crystal	symmetry	case	method	result	lab value
CsDyMo₂O₈	Pccm, #49	no spin	r2SCAN+rVV10	formation energy -2.7 eV per atom	-
witherite (BaCO₃)	Pnma, #62	gap: HSE06	the Bethe-Salpeter equation (on r2SCAN's bands, from HSE06's gap)	photon energy of the first bright exciton (counted from HSE06's gap) 5.74 eV	-
ScSi3	Cmcm	-	r2SCAN meta-GGA	magnetic moment 0.0 μB per atom	-
cubic AlSb(110) surface	-	-	DD-RSH-CAM, as a correction to r2SCAN+rVV10	ionisation energy by DD-RSH-CAM 5.22 eV; electron affinity by DD-RSH-CAM 3.41 eV	ionisation energy = 5.15 eV (single crystal, (110) face, photoelectric threshold), electron affinity = 3.6 eV ((110) face, photoelectric threshold minus the band gap)
PdB12S11O54	P1	-	r2SCAN+rVV10	magnetic moment 0.0 μB per atom	-
Sc₃Se	P6̄m2, #187	-	r2SCAN meta-GGA	volume 23 Å³ per atom	-
ilmenite-type CuVO3	R-3	-	r2SCAN+U	shear modulus 31 GPa; Young's modulus 86 GPa	-
Nb4MoSb4	I4/m	(120) surface	r2SCAN meta-GGA	work function 4.6 eV	-
Ag2HgGeSe2S2	C2	-	r2SCAN meta-GGA	electronic permittivity by r2SCAN 9.23	-
ordered In₀.₇₅Al₀.₂₅P	I4̄2m, #121	-	HSE06 hybrid DFT	volume 24 Å³ per atom	-
BaSr₅O₆	C2/m, #12	-	r2SCAN meta-GGA	formation energy -2.9 eV per atom	-
ZrCoAs(013) surface	Pnma, #62	-	r2SCAN meta-GGA	surface energy 1.7 J/m²	-
scheelite SrWO4	I41/a	-	HSE06 hybrid DFT	calculated least direct gap 6.05 eV	-
Ag8MnGa7O16	C2/m	-	HSE06 hybrid DFT	density 7.13 g/cm³; energy above competing phases 8 meV/atom	-
HgNi₇C₃₂O₃₂	R3, #146	-	HSE06 hybrid DFT	calculated band gap 4.2 eV	-
Hf₆CoAl₂	P6̄2m, #189	-	r2SCAN meta-GGA	density 11.27 g/cm³; energy above competing phases -9 meV/atom; cohesive energy 5.90 eV/atom; states at Fermi level 1.02 per eV per atom	-